Simulation summary

* ordered Sn0.5Ge0.25Si0.25 (P-4m2, no. 115), +2.4% (001) biaxial strain: SevenNet-l3i5 (machine-learned potential) atomic volume 28.6 Å³/atom
* HfOS (P213, no. 198): LDA calculated lowest direct bandgap 3.385 eV
* SnBeS2 (P-4m2, no. 115): PET-OMat-S (machine-learned potential) (remark: without LO-TO splitting) top zone-centre optical mode 499 1/cm
* Nb (Im-3m, no. 229): r2SCAN electron mean free path at 300 K 2.394 nm
* NiSi2 (Fm-3m), at 6 GPa: PBE lowest optical phonon frequency at Γ (imaginary shown as negative) 324.2 1/cm
* B1 LiCl: PBEsol me* 0.46 mₑ
* L12 Al3Sc (Pm-3m, no. 221): PBE D(E) averaged from about 0.2 eV below to about 0.2 eV above EF 0.340 states/eV per atom
* HfSiC2 (P-4m2, no. 115): PBE bulk modulus K 173 GPa
* V2LuYO8 (I-4m2, no. 119): PBEsol Hill shear modulus 52.74 GPa, Hill Young's modulus EH 140.8 GPa, highest Γ-point phonon frequency of the simulation cell 904.6 1/cm, mixing enthalpy with respect to I41/amd LuVO4 and I41/amd YVO4 1.254 meV/atom, Poisson's ratio (Hill) 0.335, longitudinal acoustic velocity (polycrystalline average) 6.346 km s⁻¹
* diamond cubic Si: GW (G₀W₀@LDA) calculated VBM–CBM gap 1.16 eV [observed: band gap = 1.1 eV (diamond cubic)]
* bcc K, -2.4% biaxial strain parallel to (110), zero out-of-plane strain: r2SCAN electrical resistivity at 300 K 2.7 μΩ-cm [observed: unstrained K (bcc, Im-3m): resistivity = 6.1 μΩ cm (273 K)]
* wurtzite InN (P63mc, no. 186): PBEsol volumetric mass density 6.900 g cm⁻³, nearest-neighbor distance averaged over all atoms 2.157 Å, a 3.539 Å, cell length c 5.717 Å, average distance from the N site to its 4 nearest neighbors 2.159 Å [observed: density = 6.78 g/cm³ (wurtzite), a = 3.533, c = 5.693 Å (300 K)]
* ordered Sc0.75Al0.25N (P-6m2, no. 187): PET-MAD-S 1.6 (machine-learned potential) atomic volume 12.5 Å³/atom
* ordered CdS0.5Se0.5 (P-4m2, no. 115), -2.4% (001) biaxial strain: Stillinger-Weber (force field) atomic volume 25.4 Å³/atom
* MoSi2-type Ti2Pd (I4/mmm): r2SCAN electrical resistivity at 300 K 15.4 μΩ-cm
* NbRe2 (P-3m1): r2SCAN (remark: without LO-TO splitting) top zone-centre optical mode 240 1/cm